Calculated properties

Measurements on Bi2Te3 (R-3m) find a shear modulus of 18 GPa (polycrystal, 300 K, resonant ultrasound), a Young's modulus of 47 GPa (polycrystal, 300 K, resonant ultrasound), a C11 of 68.5 GPa (280 K, ultrasound), a C12 of 21.8 GPa (280 K, ultrasound) and a C13 of 27.04 GPa (single crystal, 300 K). PBE0 predicts that rhombohedral Bi2Te3 (space group R-3m) has a shear modulus (isotropic average) of 10.4 GPa, a polycrystalline elastic modulus E of 26.1 GPa, a polycrystalline Poisson's ratio ν of 0.249, a c11 of 60.4 GPa, a c12 of 16.5 GPa and a c13 of 8.0 GPa.